DFT results

compound  symmetry  case  theory  remark  result  lab value
HfVB4  Immm  -  PBE  -  density of electronic states g(E) within roughly 0.4 eV on either side of the Fermi level 0.355 states/eV per atom; maximum zone-centre vibrational frequency of the computational cell 871.8 1/cm; Drude plasma energy ħω_p averaged over directions 5.018 eV; direction-averaged ρλ 10.02 10⁻¹⁶ Ω m²; ΔE_mix vs. P6/mmm HfB2 and P6/mmm VB2 75.46 meV/atom  -
Au2InGa2  P63/mmc  -  PBEsol  -  density of electronic states g(E) within roughly 0.4 eV on either side of the Fermi level 0.337 states/eV per atom  -
CaHfO2Te(100)  I4mm  3.8 Å film  HSEsol  -  E_vac − E_VBM 4.87 eV  -
ZnTe  F-43m  -  r²SCAN  -  atomic volume 28.6 Å3/atom  volume = 28.22 Å³/atom (diffraction)
2H-WSSe  P63mc  point defect Cl_S, 1 in 8  PBE+D3(BJ)  doubtful  calculated largest energy gap near the Fermi level 0.598 eV  WSSe (P3m1): optical gap = 1.9 eV (film, 1 layer, 0 K, photoluminescence)
α-KHF2  I4/mcm  point defect H_i×, 32-atom cell, from the pure elements  BLYP  doubtful: the cell's symmetry or starting geometry may have kept it from a lower structure  formation enthalpy 4.18 eV  -
TiAl2GaO6  R3  -  r²SCAN  doubtful: it includes the strain energy of another functional's geometry  ΔE_mix vs. R3 TiAl3O6 and R3 TiGa3O6 7.562 meV/atom  -
In3GaAlSb5(11-20)  R3m  4.5 Å film  PBEsol  -  surface formation energy 0.40 J m-2  -